Computed values

beta-SiC, uniaxially strained by -2.4% along [001]
functional: DFT-PBEsol
calculated band gap: 0.91 eV
experiment: unstrained SiC (3C, F-43m): band gap = 2.2 eV (298 K)

TiWCu2 (Pmm2), on the lattice of TiTaCu2
functional: RPBE
calculated band gap: 0.00 eV

rhombohedral BaTiO$_{3}$ (R3m)
functional: WC
calculated band gap: 2.57 eV
experiment: BaTiO3 (P4mm): band gap = 3.2 eV

demicheleite-(Br) (BiSBr) (Pnma), +2.4% uniaxial strain along [010]
functional: DFT (LDA)
calculated band gap: 1.69 eV
experiment: unstrained BiSBr (Pnma): optical gap = 1.96 eV (optical absorption)